Computed values

According to DFT-r2SCAN, LaRh2Pb2 [P4/nmm] has a V/N of 23.2 Å³/atom.
At the DFT-PBE level, Cs2CrO3S [C2/m] shows a net magnetization of 0.00 μB/atom.
According to DFT-HSE06, InSnIBr2 [Cm] has a theoretical E_g of 1.27 eV.
At the DFT-HSE06 level, Li2GaAlO4 [Pmn2_1] shows a theoretical smallest direct band-gap energy E_g,dir of 5.74 eV.
According to DFT-r2SCAN, Co3Fe3O8 [Cm] has a theoretical smallest direct band-gap energy E_g,dir of 0.22 eV.
At the DFT-PBEsol level, Eu2O3 [R-3c] shows an energy to promote an f electron to empty band states (Hubbard-I limit) of 7.5 eV.
At the DFT-r2SCAN level, K2MgSnO4 [I-4] shows a net magnetization of 0.00 μB/atom.
According to r²SCAN+rVV10, VCl2F2 [P2/c] has a largest atomic magnetic moment of 0.84 μ_B, a spontaneous magnetization of 0.12 T and an energy gain of the FM state over the most stable alternative spin configuration of 1 meV per magnetic atom.
At the r²SCAN+rVV10 level, NdTcB2O8 [P1] shows a V/N of 15.0 Å³/atom.
At the DFT-r2SCAN level, Ti2CrB6 [P6/mmm] shows a crystallographic density D_x of 4.74 g cm⁻³, an E_compound − E_competing phases of 13 meV atom⁻¹, a cohesive energy of 6.40 eV/atom and a DOS at the Fermi level of 0.22 per eV per atom.
According to r²SCAN+rVV10, PbHgTe2 [Pnma] has a crystallographic density D_x of 8.06 g cm⁻³, an E_compound − E_competing phases of 46 meV atom⁻¹ and a cohesive energy of 2.49 eV/atom.
According to DFT-HSE06, BaSnF6 [R-3] has a theoretical E_g of 7.87 eV.
At the r²SCAN+rVV10 level, Rb2LiGaBr6 [Fm-3m] shows a crystallographic density D_x of 4.21 g cm⁻³, an E_compound − E_competing phases of 61 meV atom⁻¹ and a cohesive energy of 3.03 eV/atom.
According to DFT-PBE, TiNb2 [I4/mmm] has a V/N of 17.8 Å³/atom.
According to DFT-HSE06, α-ZrNI [Pmmn] has a theoretical smallest direct band-gap energy E_g,dir of 2.16 eV and a theoretical E_g (with SOC) of 2.00 eV.
According to r²SCAN+rVV10, NaOH·H2O [P2] has a crystallographic density D_x of 1.85 g cm⁻³, an E_compound − E_competing phases of 60 meV atom⁻¹ and a cohesive energy of 3.55 eV/atom. When NaOH(H2O)1 (orthorhombic, Pbca) is measured, the density is 1.72 g/cm³.
According to r²SCAN+U, Cr2O3 [R32] has a V/N of 9.7 Å³/atom. Experiment gives Cr2O3 (R-3c) a volume of 9.65 Å³/atom (diffraction).
According to DFT-HSE06, CaB2C2 [I4/mcm] has a net magnetization of 0.00 μB/atom.
According to DFT-PBE, ThUOs2B6 [P-6m2] has an enthalpy of formation of -0.49 eV/atom.
According to DFT-r2SCAN, SrRhC2 [Amm2] has a crystallographic density D_x of 5.73 g cm⁻³, an E_compound − E_competing phases of 27 meV atom⁻¹, a cohesive energy of 5.78 eV/atom and a DOS at the Fermi level of 0.21 per eV per atom.
According to r²SCAN+rVV10, Ge3C8F6 [R3] has a net magnetization of 0.00 μB/atom.
At the DFT-r2SCAN level, BeSO4 [I-4] shows a crystallographic density D_x of 2.50 g cm⁻³, an E_compound − E_competing phases of -185 meV atom⁻¹ and a cohesive energy of 5.00 eV/atom. When it is measured, the density is 2.44 g/cm³ (298 K).
At the DFT-PBE level, SrIr2As2 [I4/mmm] shows a net magnetization of 0.00 μB/atom.
According to DD-r²SCANH with spin-orbit coupling, RbSrYF6 [P-6] has a theoretical E_g of 12.32 eV.